Relaxed structures from a DFT study of Se on O's site in BeO (P63mc)

They can include metastable forms and reference structures, such as a clean host or a free molecule. Learned potentials proposed many of the starting structures, and made any amorphous part.

A periodic cell (Be52O51Se), relaxed in r2SCAN with forces of up to 0.10 eV/Å left:
104
Lattice="6.7271 6.991 0 -2.6908 9.3213 0 4.0363 2.3303 8.741" pbc="T T T"
Be 2.706 10.875 0.007
Be 1.336 13.194 0.002
Be 4.033 13.218 0.007
O 0.013 6.209 1.649
O 2.691 6.231 1.65
O 1.333 8.536 1.648
Se 6.728 8.545 1.623
O 4.023 3.854 1.653
O 1.388 3.973 1.655
O 5.307 6.14 1.654
O -1.29 8.464 1.655
O 3.94 8.54 1.652
O 0.104 10.846 1.657
O 2.725 10.877 1.654
O 5.354 10.981 1.654
O 4.017 13.235 1.654
Be 2.684 3.085 2.185
Be 3.995 5.383 2.185
Be 1.37 5.483 2.186
Be 0.025 7.724 2.193
Be 2.642 7.772 2.189
Be 1.416 10.087 2.185
Be 4.062 10.103 2.186
Be 2.692 12.428 2.182
Be 5.355 12.494 2.187
Be 4.024 14.778 2.184
Be 5.106 7.617 2.297
Be -1.073 9.935 2.304
Be 6.728 10.415 2.301
O 2.683 3.094 3.841
O 4.022 5.42 3.842
O 1.35 5.45 3.836
O 0.007 7.758 3.849
O 2.679 7.772 3.841
O 1.368 10.09 3.834
O 4.053 10.096 3.838
O 2.693 12.428 3.835
O 5.379 12.45 3.84
O 4.033 14.771 3.833
O 5.316 7.734 3.908
O 8.134 7.724 3.914
O 6.725 10.173 3.911
Be 6.726 8.545 4.34
Be 1.357 3.908 4.394
Be 4.031 3.871 4.363
Be 2.684 6.224 4.368
Be 5.376 6.194 4.392
Be 1.343 8.544 4.384
Be 4.012 8.553 4.406
Be 0.029 10.864 4.394
Be 2.704 10.866 4.358
Be 5.366 10.902 4.404
Be 4.038 13.22 4.359
Be 6.732 13.205 4.384
Be 5.387 15.507 4.411
O 4.037 3.881 6.018
O 2.681 6.234 6.002
O 5.395 6.213 6.016
O 1.337 8.549 6.03
O 4.026 8.549 6.038
O 6.731 8.549 6.007
O 9.427 8.531 6.018
O 2.695 10.858 5.996
O 5.369 10.887 6.037
O 8.069 10.893 6.018
O 4.053 13.212 5.996
O 6.734 13.205 6.03
O 5.381 15.517 6.046
Be 2.658 3.087 6.501
Be 4.034 5.478 6.496
Be 5.386 7.774 6.547
Be 8.069 7.76 6.55
Be 6.722 10.102 6.546
Be 2.731 12.406 6.487
Be 2.682 7.778 6.564
Be 1.35 10.1 6.562
Be 4.035 10.098 6.564
Be 5.389 12.435 6.565
Be 8.08 12.436 6.562
Be 4.033 14.75 6.567
Be 6.729 14.755 6.574
O 4.034 5.5 8.102
O 9.366 10.067 8.106
O 2.748 12.395 8.098
O 6.718 5.423 8.216
O 2.685 7.784 8.207
O 5.384 7.774 8.197
O 8.06 7.754 8.2
O 4.041 10.096 8.203
O 6.722 10.095 8.194
O 5.401 12.428 8.209
O 8.087 12.429 8.213
O 6.73 14.759 8.219
O 8.071 17.101 8.214
Be 4.038 3.883 8.359
Be 5.377 6.223 8.731
Be 4.039 8.548 8.734
Be 6.724 8.546 8.732
Be 9.398 8.542 8.732
Be 2.702 10.875 8.735
Be 5.383 10.872 8.734
Be 8.066 10.868 8.73
Be 4.046 13.188 8.737
Be 9.426 13.223 8.736

A periodic cell (Be52O51Se, charge +2), relaxed in r2SCAN with forces of up to 0.50 eV/Å left:
104
Lattice="6.7271 6.991 0 -2.6908 9.3213 0 4.0363 2.3303 8.741" pbc="T T T"
Be 0.003 6.192 0.015
Be 2.686 6.202 0.002
Be 2.697 10.872 0.012
Be 1.35 13.189 0.009
Be 4.03 13.2 0.005
Be 1.414 3.888 0.098
Be 5.317 10.889 0.097
Se 6.728 8.734 1.451
O -1.312 8.516 1.641
O 3.919 8.563 1.64
O 0.117 10.879 1.647
O 4.038 3.881 1.675
O 1.409 3.997 1.727
O 0.006 6.221 1.668
O 2.702 6.242 1.669
O 5.323 6.188 1.656
O 1.319 8.55 1.652
O 2.719 10.896 1.661
O 5.332 11.004 1.72
O 4.018 13.251 1.655
Be 2.715 3.112 2.213
Be 4.005 5.401 2.187
Be 1.376 5.52 2.214
Be 0.016 7.742 2.195
Be 5.055 7.651 2.213
Be 2.622 7.79 2.187
Be -1.024 9.964 2.218
Be 1.423 10.1 2.186
Be 4.028 10.127 2.216
Be 2.703 12.439 2.186
Be 5.343 12.528 2.217
Be 4.028 14.784 2.178
Be 6.724 10.508 2.388
O 0 7.78 3.847
O 2.687 7.778 3.841
O 5.369 7.778 3.8
O 8.076 7.776 3.798
O 1.353 10.095 3.835
O 4.04 14.778 3.825
O 2.694 3.11 3.873
O 4.033 5.428 3.916
O 1.344 5.467 3.858
O 4.044 10.101 3.851
O 6.724 10.176 3.926
O 2.693 12.432 3.86
O 5.379 12.46 3.859
Be 4.044 3.839 4.316
Be 5.431 6.234 4.341
Be 1.352 3.927 4.414
Be 2.647 6.254 4.356
Be 1.341 8.549 4.388
Be 4.019 8.566 4.391
Be 6.725 8.578 4.373
Be 0.015 10.864 4.368
Be 2.695 10.855 4.364
Be 5.35 10.913 4.425
Be 4.05 13.228 4.366
Be 6.721 13.226 4.401
Be 5.384 15.526 4.382
O 2.695 6.21 6.03
O 5.392 6.207 6.012
O 1.351 8.531 6.035
O 4.04 8.522 6.027
O 6.717 8.531 6.013
O 9.403 8.505 5.994
O 2.695 10.838 5.997
O 5.359 10.878 6.047
O 8.052 10.885 6.03
O 4.064 13.212 6.004
O 6.741 13.204 6.042
O 5.376 15.523 6.023
Be 4.041 5.465 6.083
O 4.039 3.878 6.156
Be 9.284 10.009 6.487
Be 2.832 12.34 6.479
Be 8.053 7.737 6.558
Be 2.694 7.768 6.581
Be 5.377 7.762 6.573
Be 1.345 10.073 6.553
Be 4.04 10.067 6.568
Be 6.694 10.089 6.557
Be 5.409 12.426 6.569
Be 8.068 12.429 6.583
Be 4.051 14.746 6.569
Be 6.731 14.754 6.57
Be 4.041 3.749 7.891
O 9.355 10.028 8.104
O 2.761 12.359 8.1
O 6.715 5.417 8.224
O 2.703 7.727 8.226
O 5.368 7.713 8.22
O 8.053 7.738 8.207
O 4.037 10.059 8.206
O 6.705 10.073 8.197
O 5.406 12.415 8.208
O 8.091 12.415 8.228
O 6.727 14.751 8.22
O 8.068 17.081 8.206
O 4.038 5.194 8.615
Be 9.395 8.506 8.723
Be 2.704 10.835 8.722
Be 5.371 10.858 8.737
Be 8.03 10.858 8.721
Be 4.077 13.185 8.725

A periodic cell (Be52O51Se, charge +2, atomic moments summing to 1.6 μB), relaxed in r2SCAN with forces of up to 0.29 eV/Å left:
104
Lattice="6.7271 6.991 0 -2.6908 9.3213 0 4.0363 2.3303 8.741" pbc="T T T"
Be 2.701 10.881 0.005
Be 1.349 13.195 0.001
Be 4.027 13.212 0.003
Se 6.755 8.537 1.546
O 1.346 3.895 1.66
O 4.026 3.873 1.662
O 0.013 6.191 1.657
O 2.697 6.215 1.66
O 5.35 6.212 1.661
O -1.29 8.465 1.655
O 1.327 8.538 1.653
O 3.947 8.544 1.657
O 0.085 10.857 1.659
O 2.71 10.886 1.66
O 5.335 10.973 1.657
O 4.008 13.238 1.659
Be 2.71 3.087 2.206
Be 3.993 5.378 2.201
Be 1.368 5.483 2.198
Be 0.031 7.708 2.2
Be 2.611 7.77 2.197
Be 1.417 10.09 2.192
Be 4.024 10.123 2.201
Be 2.689 12.432 2.193
Be 5.337 12.51 2.193
Be 4.043 14.759 2.202
Be 4.965 7.585 2.346
Be -1.017 9.891 2.293
Be 6.67 10.536 2.336
O 1.348 5.435 3.834
O 0.008 7.757 3.847
O 2.689 7.768 3.84
O 1.358 10.089 3.838
O 4.044 10.098 3.842
O 5.383 12.436 3.839
O 4.04 14.767 3.84
O 2.696 3.101 3.863
O 4.035 5.428 3.858
O 8.106 7.743 3.864
O 5.351 7.759 3.858
O 6.722 10.13 3.861
O 2.688 12.432 3.861
Be 1.364 3.902 4.394
Be 4.042 3.877 4.363
Be 2.679 6.224 4.375
Be 5.399 6.19 4.395
Be 1.342 8.54 4.391
Be 6.737 8.542 4.392
Be 4.004 8.569 4.416
Be 0.03 10.863 4.391
Be 2.694 10.864 4.367
Be 5.348 10.896 4.414
Be 4.048 13.213 4.367
Be 6.73 13.206 4.392
Be 5.391 15.501 4.41
O 2.685 6.228 6.011
O 5.399 6.221 6.016
O 1.344 8.549 6.032
O 4.038 8.543 6.035
O 6.732 8.546 6.018
O 9.418 8.53 6.019
O 2.7 10.855 6.007
O 5.377 10.877 6.035
O 8.064 10.879 6.019
O 4.059 13.207 6.007
O 6.738 13.202 6.032
O 5.382 15.525 6.039
O 4.039 3.883 6.121
Be 4.037 5.537 6.485
Be 9.337 10.048 6.489
Be 2.791 12.371 6.481
Be 8.068 7.749 6.562
Be 2.681 7.784 6.564
Be 5.39 7.778 6.561
Be 1.351 10.09 6.561
Be 4.044 10.086 6.568
Be 6.714 10.098 6.561
Be 5.405 12.43 6.564
Be 8.072 12.437 6.563
Be 4.049 14.751 6.565
Be 6.733 14.755 6.568
Be 4.054 3.879 7.941
O 2.74 12.401 8.138
O 6.725 5.426 8.217
O 4.038 5.474 8.152
O 2.686 7.781 8.207
O 5.391 7.766 8.209
O 8.071 7.758 8.212
O 4.044 10.085 8.206
O 6.724 10.093 8.205
O 9.394 10.084 8.161
O 5.403 12.424 8.209
O 8.085 12.427 8.214
O 6.73 14.758 8.215
O 8.071 17.099 8.214
Be 5.401 6.227 8.718
Be 4.04 8.538 8.736
Be 6.731 8.544 8.734
Be 9.408 8.524 8.72
Be 2.709 10.842 8.73
Be 5.379 10.87 8.735
Be 8.042 10.883 8.728
Be 4.077 13.198 8.729
Be 9.399 13.237 8.732

A periodic cell (Be52O51Se, charge +4), relaxed in r2SCAN with forces of up to 0.28 eV/Å left:
104
Lattice="6.7271 6.991 0 -2.6908 9.3213 0 4.0363 2.3303 8.741" pbc="T T T"
Be 0.007 6.196 0.019
Be 2.703 6.211 0.027
Be 1.339 8.533 0.005
Be 2.682 10.89 0.023
Be 1.363 13.202 0.025
Be 4.035 13.211 0.013
Be 1.43 3.894 0.069
Be 5.408 6.142 0.067
Be 3.94 8.591 0.07
Be 5.291 10.933 0.072
Se 6.559 8.649 1.129
O -1.332 8.522 1.639
O 1.317 3.853 1.734
O 4.009 3.889 1.719
O -0.003 6.202 1.675
O 2.69 6.213 1.701
O 5.36 6.255 1.733
O 1.303 8.544 1.659
O 3.909 8.559 1.706
O 0.03 10.877 1.661
O 2.686 10.894 1.673
O 5.307 10.979 1.706
O 4.004 13.258 1.667
Be 2.69 3.081 2.234
Be 3.988 5.401 2.226
Be 1.348 5.5 2.219
Be 0.006 7.731 2.206
Be 2.574 7.783 2.224
Be 1.39 10.091 2.189
Be 2.7 12.432 2.193
Be 5.323 12.533 2.22
Be 4.046 14.775 2.224
Be -1.052 9.919 2.259
Be 3.989 10.134 2.254
Be 4.91 7.606 2.418
Be 6.636 10.599 2.421
O 1.327 5.446 3.849
O 8.057 7.772 3.801
O 1.34 10.086 3.834
O 4.055 14.771 3.849
O -0.006 7.773 3.856
O 2.676 7.773 3.861
O 5.358 7.779 3.877
O 4.033 10.093 3.871
O 6.702 10.124 3.881
O 2.711 12.422 3.857
O 5.388 12.436 3.855
O 2.69 3.102 3.956
O 4.039 5.437 3.962
Be 4.09 3.849 4.247
Be 1.294 3.938 4.395
Be 5.475 6.236 4.39
Be 2.609 6.263 4.373
Be 1.331 8.543 4.409
Be 6.721 8.556 4.401
Be 0.009 10.796 4.361
Be 2.687 10.843 4.368
Be 5.327 10.897 4.45
Be 4.072 13.219 4.371
Be 6.709 13.227 4.414
Be 5.391 15.517 4.415
Be 3.999 8.573 4.452
Be 2.637 3.067 5.981
Be 4.037 5.5 5.956
O 2.678 6.218 6.031
O 5.41 6.206 6.035
O 6.735 8.537 6.039
O 9.421 8.52 6.02
O 2.71 10.817 5.994
O 8.062 10.882 6.038
O 4.102 13.217 5.997
O 5.391 15.545 6.05
O 4.034 3.882 6.104
O 1.351 8.542 6.05
O 4.047 8.515 6.062
O 5.385 10.87 6.062
O 6.754 13.208 6.052
Be 2.938 12.288 6.448
Be 2.691 7.774 6.591
Be 5.392 7.761 6.596
Be 8.07 7.76 6.593
Be 1.36 10.076 6.572
Be 4.061 10.052 6.582
Be 6.718 10.08 6.587
Be 5.439 12.427 6.58
Be 8.074 12.437 6.597
Be 4.073 14.752 6.581
Be 6.739 14.762 6.588
Be 4.153 3.823 7.668
O 2.796 12.372 8.04
O 6.739 5.432 8.242
O 2.699 7.745 8.234
O 4.055 10.063 8.217
O 6.753 10.084 8.232
O 5.41 12.419 8.225
O 6.731 14.765 8.243
O 8.079 17.099 8.227
O 5.392 7.723 8.252
O 8.102 7.788 8.255
O 8.088 12.419 8.251
O 4.065 5.257 8.521
O 9.591 10.169 8.52
Be 2.725 10.839 8.709
Be 4.084 13.192 8.715

A periodic cell (Be52O51Se, charge -2), relaxed in r2SCAN with forces of up to 0.57 eV/Å left:
104
Lattice="6.7271 6.991 0 -2.6908 9.3213 0 4.0363 2.3303 8.741" pbc="T T T"
Be 1.365 8.536 0.045
Be 0.007 10.859 0.008
Be 2.696 10.889 0.008
Be 4.032 13.214 0.001
Be 1.332 13.214 0.054
O 5.442 6.008 1.53
O 2.56 6.166 1.53
O 3.903 8.716 1.532
O 1.349 3.937 1.65
O -0.012 6.204 1.642
O -1.277 8.453 1.649
O 1.295 8.568 1.636
O 2.696 10.915 1.645
O 5.362 10.982 1.646
O 1.318 13.127 1.637
O 4.041 13.189 1.643
Se 6.626 8.459 1.683
O 0.072 10.844 1.655
Be 2.706 3.108 2.171
Be 1.347 5.461 2.15
Be 0.067 7.739 2.17
Be 1.409 10.062 2.163
Be 4.029 10.136 2.152
Be 2.651 12.461 2.164
Be 5.36 12.479 2.178
Be 4.045 14.736 2.154
Be 4.014 5.855 2.315
Be 3.039 7.559 2.312
Be -1.098 9.936 2.287
Be 6.717 10.364 2.287
Be 4.944 7.518 2.381
O 2.679 3.089 3.845
O 1.358 5.46 3.826
O -0.001 7.759 3.849
O 1.365 10.106 3.837
O 4.054 10.104 3.83
O 2.699 12.421 3.839
O 5.381 12.45 3.841
O 4.036 14.766 3.833
O 4.032 5.365 3.949
O 8.149 7.725 3.916
O 2.634 7.814 3.948
O 6.736 10.187 3.913
O 5.4 7.783 4.041
Be 2.709 10.866 4.345
Be 1.367 3.922 4.38
Be 4.035 3.857 4.361
Be 2.714 6.244 4.366
Be 5.366 6.211 4.393
Be 4.025 8.54 4.403
Be 1.329 8.557 4.379
Be 6.752 8.558 4.379
Be 0.033 10.868 4.383
Be 5.369 10.898 4.392
Be 4.032 13.22 4.352
Be 6.739 13.214 4.365
Be 5.383 15.508 4.394
O 4.041 3.857 6.031
O 2.685 6.233 6.022
O 5.4 6.2 6.039
O 9.429 8.531 6.013
O 1.319 8.553 6.039
O 6.755 8.564 6.038
O 2.706 10.861 5.994
O 5.372 10.89 6.028
O 8.076 10.902 6.008
O 4.049 13.208 6
O 6.727 13.211 6.016
O 5.371 15.515 6.035
O 4.025 8.563 6.056
Be 2.662 3.085 6.508
Be 4.035 5.461 6.501
Be 5.384 7.77 6.532
Be 1.357 10.097 6.548
Be 2.724 12.403 6.504
Be 8.08 12.45 6.547
Be 2.68 7.783 6.554
Be 8.073 7.757 6.558
Be 4.042 10.098 6.57
Be 6.728 10.11 6.554
Be 5.388 12.434 6.564
Be 4.032 14.749 6.576
Be 6.72 14.764 6.573
O 4.023 5.473 8.114
O 9.355 10.061 8.092
O 2.738 12.392 8.113
O 6.71 5.419 8.215
O 8.055 7.747 8.174
O 2.685 7.782 8.198
O 5.358 7.753 8.163
O 4.048 10.091 8.199
O 6.714 10.101 8.169
O 5.398 12.436 8.199
O 8.078 12.466 8.168
O 6.726 14.768 8.205
O 8.103 17.086 8.167
Be 4.017 3.865 8.412
Be 5.368 6.212 8.73
Be 4.04 8.544 8.73
Be 6.701 8.535 8.708
Be 9.414 8.508 8.719
Be 2.711 10.861 8.739
Be 8.045 10.898 8.719
Be 9.417 13.222 8.728

A periodic cell (Be52O51Se, charge -1, atomic moments summing to 0.6 μB), relaxed in r2SCAN with forces of up to 0.53 eV/Å left:
104
Lattice="6.7271 6.991 0 -2.6908 9.3213 0 4.0363 2.3303 8.741" pbc="T T T"
Be 1.369 8.534 0.024
Be 0.014 10.86 0.006
Be 2.703 10.885 0.009
Be 1.335 13.217 0.03
Be 4.035 13.22 0.004
O 5.393 6.074 1.569
O -0.001 6.205 1.648
O 2.604 6.181 1.566
O 3.928 8.646 1.568
O 5.36 10.982 1.649
O 4.031 13.217 1.648
O 1.362 3.941 1.653
O 4.013 3.891 1.666
O -1.263 8.466 1.652
O 1.366 8.524 1.668
Se 6.669 8.483 1.66
O 0.095 10.848 1.66
O 2.707 10.911 1.651
Be 2.697 3.104 2.185
Be 1.348 5.459 2.164
Be 4.001 5.564 2.224
Be 0.057 7.729 2.186
Be 2.801 7.684 2.226
Be 1.42 10.074 2.182
Be 4.048 10.125 2.165
Be 2.672 12.461 2.181
Be 5.357 12.486 2.183
Be 4.045 14.765 2.166
Be 4.93 7.512 2.343
Be -1.096 9.95 2.292
Be 6.718 10.364 2.287
O 2.682 3.092 3.847
O 1.352 5.456 3.828
O 0.004 7.758 3.849
O 1.368 10.097 3.839
O 4.053 10.1 3.832
O 2.697 12.426 3.841
O 5.38 12.451 3.841
O 4.035 14.77 3.831
O 4.022 5.39 3.904
O 8.144 7.725 3.913
O 2.648 7.792 3.904
O 6.73 10.18 3.909
O 5.351 7.755 3.982
Be 1.359 3.915 4.385
Be 4.034 3.865 4.368
Be 2.697 6.234 4.371
Be 5.369 6.202 4.395
Be 1.333 8.55 4.391
Be 4.016 8.544 4.406
Be 6.732 8.548 4.353
Be 0.03 10.865 4.388
Be 2.709 10.865 4.353
Be 5.368 10.899 4.397
Be 4.037 13.222 4.359
Be 6.734 13.21 4.378
Be 5.385 15.51 4.401
O 4.042 3.867 6.024
O 2.685 6.231 6.014
O 5.398 6.201 6.03
O 9.431 8.534 6.013
O 1.328 8.553 6.04
O 4.024 8.559 6.049
O 6.742 8.556 6.022
O 2.701 10.863 5.997
O 5.371 10.888 6.032
O 8.076 10.898 6.009
O 4.052 13.21 6.003
O 6.73 13.211 6.027
O 5.376 15.517 6.039
Be 2.664 3.089 6.505
Be 4.035 5.465 6.503
Be 5.383 7.769 6.534
Be 8.073 7.76 6.547
Be 6.728 10.106 6.542
Be 2.728 12.407 6.504
Be 2.682 7.78 6.559
Be 1.355 10.101 6.555
Be 4.04 10.101 6.568
Be 5.39 12.432 6.566
Be 8.08 12.444 6.553
Be 4.035 14.75 6.573
Be 6.723 14.763 6.576
O 4.03 5.482 8.114
O 9.364 10.068 8.095
O 2.746 12.398 8.115
O 6.72 5.424 8.222
O 2.685 7.785 8.201
O 5.367 7.761 8.173
O 8.058 7.754 8.178
O 4.056 10.095 8.205
O 6.72 10.096 8.172
O 5.403 12.426 8.21
O 8.083 12.453 8.185
O 6.723 14.768 8.219
O 8.095 17.097 8.188
Be 4.03 3.874 8.408
Be 5.371 6.216 8.731
Be 4.04 8.545 8.733
Be 6.708 8.537 8.704
Be 9.412 8.53 8.712
Be 2.715 10.87 8.738
Be 8.06 10.887 8.711
Be 9.423 13.224 8.732

A periodic cell (Be52O51Se, charge +1, atomic moments summing to 0.8 μB), relaxed in r2SCAN with forces of up to 0.18 eV/Å left:
104
Lattice="6.7271 6.991 0 -2.6908 9.3213 0 4.0363 2.3303 8.741" pbc="T T T"
Be 5.361 6.189 -0.001
Be 0.03 10.868 -0.001
Be 2.699 10.877 0.006
Be 1.342 13.194 0.005
Be 4.029 13.211 0.007
Se 6.732 8.544 1.624
O 4.025 3.854 1.659
O 1.391 3.971 1.658
O 5.305 6.132 1.659
O 0.013 6.204 1.654
O 2.694 6.228 1.659
O -1.29 8.46 1.655
O 1.33 8.537 1.654
O 3.933 8.539 1.654
O 0.104 10.851 1.659
O 2.72 10.88 1.657
O 5.349 10.98 1.653
O 4.016 13.228 1.657
Be 2.698 3.094 2.195
Be 3.993 5.373 2.194
Be 1.375 5.486 2.192
Be 0.027 7.714 2.196
Be 2.631 7.771 2.194
Be 1.42 10.09 2.189
Be 4.045 10.109 2.192
Be 2.691 12.427 2.189
Be 5.35 12.496 2.191
Be 4.023 14.759 2.193
Be 5.066 7.591 2.273
Be -1.036 9.911 2.273
Be 6.727 10.458 2.272
O 1.347 5.446 3.843
O 0.006 7.758 3.85
O 2.68 7.768 3.845
O 1.362 10.089 3.841
O 4.046 10.097 3.84
O 5.379 12.444 3.843
O 4.033 14.765 3.84
O 2.692 3.099 3.858
O 4.023 5.416 3.862
O 5.335 7.742 3.872
O 8.112 7.738 3.872
O 6.726 10.146 3.87
O 2.686 12.429 3.855
Be 1.357 3.905 4.388
Be 4.035 3.873 4.37
Be 2.679 6.223 4.375
Be 5.382 6.191 4.388
Be 1.342 8.541 4.388
Be 6.725 8.544 4.377
Be 4.01 8.555 4.399
Be 0.027 10.866 4.388
Be 2.699 10.864 4.365
Be 5.36 10.896 4.397
Be 4.041 13.213 4.367
Be 6.729 13.205 4.388
Be 5.385 15.503 4.402
O 2.682 6.231 6.015
O 5.393 6.218 6.017
O 1.339 8.549 6.033
O 4.032 8.546 6.032
O 6.728 8.546 6.013
O 9.415 8.528 6.019
O 2.696 10.857 6.008
O 5.374 10.88 6.03
O 8.062 10.883 6.018
O 4.053 13.207 6.01
O 6.734 13.205 6.032
O 5.379 15.522 6.037
O 4.036 3.88 6.106
Be 2.618 3.063 6.498
Be 4.034 5.522 6.496
Be 2.768 12.382 6.49
Be 2.681 7.784 6.564
Be 5.385 7.777 6.556
Be 8.063 7.75 6.559
Be 1.346 10.092 6.564
Be 4.042 10.089 6.563
Be 6.713 10.1 6.556
Be 5.399 12.429 6.563
Be 8.072 12.436 6.564
Be 4.04 14.752 6.566
Be 6.729 14.756 6.571
Be 4.04 3.882 8.062
O 4.036 5.48 8.144
O 9.381 10.076 8.147
O 2.731 12.403 8.141
O 6.721 5.425 8.217
O 2.686 7.784 8.207
O 5.386 7.774 8.2
O 8.061 7.755 8.205
O 4.041 10.092 8.203
O 6.721 10.094 8.199
O 5.397 12.424 8.207
O 8.083 12.428 8.214
O 6.727 14.758 8.217
O 8.068 17.098 8.216
Be 5.398 6.235 8.737
Be 4.04 8.545 8.739
Be 6.725 8.547 8.739
Be 2.702 10.848 8.739
Be 5.38 10.87 8.739
Be 8.045 10.879 8.738
Be 9.406 13.235 8.739

A periodic cell (Be52O51Se, charge +3, atomic moments summing to 0.8 μB), relaxed in r2SCAN with forces of up to 0.21 eV/Å left:
104
Lattice="6.7271 6.991 0 -2.6908 9.3213 0 4.0363 2.3303 8.741" pbc="T T T"
Be 0.001 6.192 0.011
Be 2.69 10.875 0.01
Be 1.359 13.195 0.006
Be 4.027 13.205 0.001
Be 1.431 3.895 0.067
Be 5.293 10.909 0.082
Se 6.734 8.738 1.374
O -1.319 8.531 1.64
O 1.358 3.925 1.722
O 4.031 3.892 1.68
O 0.003 6.21 1.671
O 2.698 6.222 1.674
O 5.348 6.24 1.667
O 1.319 8.545 1.654
O 3.929 8.559 1.655
O 0.105 10.876 1.651
O 2.714 10.895 1.663
O 5.326 10.993 1.715
O 4.011 13.259 1.656
Be 2.725 3.096 2.222
Be 4.007 5.405 2.192
Be 1.37 5.522 2.218
Be 0.017 7.739 2.198
Be 2.61 7.785 2.194
Be -0.999 9.942 2.249
Be 1.423 10.096 2.189
Be 4.008 10.126 2.228
Be 2.7 12.439 2.185
Be 5.325 12.546 2.216
Be 4.034 14.789 2.189
Be 5.003 7.646 2.296
Be 6.674 10.633 2.437
O 1.337 5.45 3.849
O -0.002 7.773 3.845
O 2.681 7.774 3.841
O 5.364 7.779 3.822
O 8.074 7.778 3.798
O 1.347 10.092 3.836
O 4.045 14.774 3.828
O 2.698 3.106 3.872
O 4.037 5.428 3.932
O 4.035 10.096 3.855
O 6.717 10.149 3.897
O 2.695 12.428 3.854
O 5.38 12.446 3.852
Be 4.051 3.83 4.3
Be 1.362 3.911 4.415
Be 5.448 6.234 4.352
Be 2.632 6.256 4.356
Be 1.336 8.548 4.393
Be 4.006 8.566 4.412
Be 6.725 8.56 4.383
Be 0.017 10.862 4.378
Be 2.688 10.853 4.366
Be 5.33 10.903 4.437
Be 4.051 13.222 4.365
Be 6.716 13.222 4.404
Be 5.388 15.519 4.39
Be 4.039 5.473 5.996
O 2.687 6.209 6.023
O 5.397 6.206 6.012
O 1.35 8.532 6.036
O 4.039 8.52 6.036
O 6.72 8.53 6.015
O 9.405 8.513 6.006
O 2.699 10.833 5.997
O 5.367 10.871 6.046
O 8.053 10.875 6.03
O 4.075 13.21 6
O 6.744 13.202 6.039
O 5.38 15.526 6.026
O 4.04 3.879 6.138
Be 9.29 10.013 6.478
Be 2.856 12.329 6.459
Be 8.056 7.737 6.563
Be 2.69 7.767 6.578
Be 5.379 7.76 6.572
Be 1.348 10.071 6.555
Be 4.043 10.063 6.572
Be 6.695 10.082 6.564
Be 5.417 12.423 6.569
Be 8.066 12.429 6.581
Be 4.056 14.746 6.566
Be 6.733 14.753 6.571
Be 4.072 3.774 7.789
O 9.399 10.057 8.147
O 2.763 12.364 8.086
O 6.723 5.418 8.226
O 2.701 7.73 8.225
O 5.372 7.713 8.227
O 8.066 7.751 8.216
O 4.041 10.059 8.21
O 6.717 10.073 8.206
O 5.406 12.412 8.209
O 8.089 12.415 8.231
O 6.728 14.752 8.222
O 8.072 17.083 8.208
O 4.044 5.202 8.595
Be 6.728 8.532 8.74
Be 9.41 8.508 8.724
Be 2.708 10.833 8.713
Be 5.374 10.857 8.737
Be 8.025 10.868 8.732
Be 4.087 13.184 8.719

A periodic cell (Be52O51Se, charge +5, atomic moments summing to 0.8 μB), relaxed in r2SCAN with forces of up to 0.50 eV/Å left:
104
Lattice="6.7271 6.991 0 -2.6908 9.3213 0 4.0363 2.3303 8.741" pbc="T T T"
Se 0.923 1.154 1.633
O 0.005 6.146 1.619
O -1.308 8.36 1.637
O 4.02 8.549 1.647
O 2.705 10.893 1.644
O 5.386 10.865 1.641
O 1.362 3.923 1.652
O 4.029 3.886 1.669
O 2.695 6.239 1.654
O 5.391 6.233 1.651
O 1.3 8.559 1.655
O -0.045 10.914 1.671
O 4.003 13.19 1.663
Be 0.04 7.604 2.061
Be 1.513 10.07 2.106
Be 2.697 3.243 2.235
Be 4.008 5.424 2.174
Be 1.376 5.483 2.181
Be 2.655 7.768 2.181
Be 4.065 10.097 2.184
Be 2.68 12.438 2.183
Be 5.34 12.441 2.165
Be 4 14.706 2.204
Be 5.03 7.591 2.31
Be 6.729 10.463 2.285
Be -0.105 9.321 3.238
O 1.32 5.475 3.825
O 4.021 5.457 3.838
O 2.689 7.78 3.828
O 5.383 7.782 3.81
O 8.099 7.773 3.836
O -0.031 7.859 3.805
O 1.231 10.064 3.768
O 4.009 10.102 3.823
O 6.72 10.114 3.813
O 5.369 12.443 3.819
O 3.997 14.752 3.84
O 2.675 3.167 3.863
O 2.645 12.426 3.918
Be 3.996 3.949 4.337
Be 2.693 10.842 4.339
Be 4.051 13.212 4.342
Be 1.315 3.945 4.402
Be 2.67 6.23 4.375
Be 5.359 6.217 4.39
Be 4.021 8.567 4.399
Be 6.671 8.591 4.404
Be 5.341 10.892 4.384
Be 6.706 13.171 4.387
Be 1.425 8.468 4.474
Be -0.023 11.03 4.468
Be 5.232 15.45 4.5
O 2.664 6.243 6.003
O 5.376 6.245 6.003
O 1.325 8.555 6.033
O 4.021 8.556 6.015
O 6.716 8.567 6.003
O 9.39 8.557 6.025
O 2.653 10.858 5.984
O 5.354 10.889 6.007
O 8.034 10.899 6.012
Be 2.693 12.409 6.048
O 4.017 13.213 6.023
O 6.701 13.228 6.003
O 5.345 15.54 6.046
O 4.025 3.895 6.169
Be 4.019 5.589 6.509
Be 4.031 10.094 6.538
Be 9.284 10.069 6.538
Be 5.38 12.428 6.534
Be 2.678 7.785 6.575
Be 5.374 7.801 6.552
Be 8.031 7.775 6.578
Be 1.314 10.095 6.57
Be 6.691 10.118 6.558
Be 8.051 12.456 6.554
Be 3.997 14.781 6.567
Be 6.706 14.761 6.577
Be 3.961 3.943 7.943
O 4.024 5.486 8.165
O 6.707 5.452 8.205
O 2.669 7.776 8.209
O 5.382 7.778 8.19
O 8.06 7.782 8.213
O 4.021 10.103 8.184
O 6.704 10.116 8.205
O 9.382 10.111 8.184
O 5.357 12.441 8.204
O 8.059 12.441 8.2
O 6.702 14.767 8.209
O 8.049 17.094 8.203
O 2.577 12.489 8.58
Be 4.113 13.276 8.613
Be 5.372 6.252 8.709
Be 4.032 8.51 8.688
Be 6.715 8.564 8.723
Be 9.396 8.552 8.719
Be 2.677 10.717 8.72
Be 5.364 10.875 8.678
Be 8.043 10.898 8.718
Be 6.742 13.227 8.703
Be 9.395 13.216 8.716
Be 8.044 15.52 8.732
Be 5.38 15.562 8.729
